LaPt2Zn4 (space group P42/mnm), (001) slab, 10.5 Å film; WC; computed energy band gap 0.00 eV
B2 VRu (space group Pm-3m), (110) surface, 8.4 Å film; HSE12s; computed energy band gap 0.00 eV; vs experimental value: bulk VRu (CsCl type, Pm-3m): band gap = 0 eV (a metal, no gap)
MgCd3STe3 (space group P3m1); optB86b-vdW; computed energy band gap 0.75 eV
Co2Pt3NiAu2 (space group P-1); r²SCAN; computed energy band gap 0.00 eV
RbCuF3 (space group I4/mcm); HSE03; computed energy band gap 0.00 eV
Fe5Co6Al, (001) surface slab, about 12 Å thick ({110} on the underlying cubic axes), with Ir for the outermost Co; PBEsol; computed energy band gap 0.00 eV
CoPt2O6 (space group P-31m), (10-11) slab, 12.0 Å film; HSE06 (remark: doubtful); computed energy band gap 0.31 eV
Fe7Ni3, (100) film, about 13 Å thick ({110} on the underlying cubic axes), with Ru for the outermost Fe; HSE06; computed energy band gap 0.00 eV
SrGe, (001) surface slab, about 10 Å thick; PBEsol; computed energy band gap 0.00 eV
Ga3NP2 (space group I-4m2), (100) slab, 3.6 Å film; HSEsol; computed energy band gap 1.95 eV
Sr2SnO4 (space group Cmce), (110) slab, 5.2 Å film; HSE06; computed energy band gap 3.63 eV; vs experimental value: bulk Sr2SnO4 (Cmce): optical gap = 4.6 eV (roughly, at an unstated temperature, by optical absorption)
Nb4GaC2P (space group P-6m2), (11-20) slab, 4.8 Å film; HSE06; computed energy band gap 0.00 eV